Simulation summary

compound, space group, theory, volume per atom [Å³ per atom], measured
Al1 Ni2 V1, Fm3̄m, SCAN+rVV10, 11.7, -
AlB2-type MgB₂, P6/mmm, DFT-r2SCAN, 9.5, volume 9.68 Å³/atom (diffraction)